r²SCAN gives A15 Nb$_3$Pt a shear modulus G of 87 GPa and a Young's modulus E of 231 GPa.

GGA-PBEsol gives the cobalt palladium silicide CoPdSi in No. 216 a shear modulus G of 66 GPa and a Young's modulus E of 177 GPa.

r²SCAN predicts that the Ru-Pt-Ga compound Ru$_4$Pt$_2$Ga$_7$ in No. 139 has a shear modulus G of 70 GPa and a Young's modulus E of 190 GPa.

r²SCAN predicts that HgTi2OTe2 in P4/mmm has a shear modulus G of 20 GPa and a Young's modulus E of 48 GPa.

r²SCAN predicts that PdO2 in Pa-3 has a shear modulus G of 119 GPa and a Young's modulus E of 306 GPa.

r²SCAN gives Os2HfSi in Fm-3m a shear modulus G of 118 GPa and a Young's modulus E of 310 GPa.

r²SCAN predicts that the iron silver boride Fe$_2$Ag$_3$B in No. 164 has a shear modulus G of 32 GPa and a Young's modulus E of 87 GPa.

r²SCAN gives the nickel tin arsenide Ni$_3$SnAs in No. 62 a shear modulus G of 47 GPa and a Young's modulus E of 128 GPa.

r²SCAN gives the rubidium hafnium tantalum nitride RbHf$_4$Ta$_2$N$_9$ in No. 63 a shear modulus G of 38 GPa and a Young's modulus E of 99 GPa.

r²SCAN gives the Ti-Co-Al compound Ti$_4$Co$_9$Al$_3$ in No. 123 a shear modulus G of 108 GPa and a Young's modulus E of 268 GPa.

r²SCAN gives Al$_2$Si$_{34}$C$_{35}$O in No. 6 a shear modulus G of 193 GPa and a Young's modulus E of 449 GPa.

r²SCAN predicts that the hafnium niobium boride HfNbB$_4$ in No. 63 has a shear modulus G of 232 GPa and a Young's modulus E of 543 GPa. In experiments on Nb0.5Hf0.5B2 (alloy, P6/mmm), the Young's modulus is 586 GPa (97.4% dense, micro-indentation at 3 N).

r²SCAN gives the Ti-Ta-W-Cd compound TiTaW$_3$Cd in No. 129 a shear modulus G of 89 GPa and a Young's modulus E of 228 GPa.

r2SCAN+rVV10 predicts that the platinum gold antimonide Pt$_7$AuSb$_{16}$ in No. 2 has a shear modulus G of 63 GPa and a Young's modulus E of 159 GPa.

r²SCAN gives ZnBe3Te4 in P3m1 a shear modulus G of 36 GPa and a Young's modulus E of 89 GPa.

r2SCAN+rVV10 gives the calcium cadmium oxide Ca$_4$CdO$_5$ in No. 87 a shear modulus G of 77 GPa and a Young's modulus E of 191 GPa.

r²SCAN predicts that Nb2WSi2 in P4/mbm has a shear modulus G of 134 GPa and a Young's modulus E of 336 GPa.

r2SCAN+U+rVV10 predicts that Mn$_{13}$(As$_3$O$_6$)$_4$(OH)$_{14}$ in No. 2 has a shear modulus G of 12 GPa and a Young's modulus E of 31 GPa.

r2SCAN+rVV10 gives Sb$_{11}$S$_{18}$ in No. 1 a shear modulus G of 11 GPa and a Young's modulus E of 28 GPa.

r2SCAN+U+rVV10 gives the lithium copper oxide LiCuO$_2$ in No. 11 a shear modulus G of 48 GPa and a Young's modulus E of 120 GPa.

r²SCAN gives Os4ZnAl6Si in C2 a shear modulus G of 124 GPa and a Young's modulus E of 311 GPa.

r2SCAN+rVV10 gives Bi$_3$SbTe$_6$ in No. 11 a shear modulus G of 8 GPa and a Young's modulus E of 22 GPa.

r²SCAN gives Mn2YB2C in I4/mmm a shear modulus G of 79 GPa and a Young's modulus E of 197 GPa.

r²SCAN gives ordered CsGaTe$_{0.25}$Se$_{1.75}$ in No. 1 a shear modulus G of 6 GPa and a Young's modulus E of 17 GPa.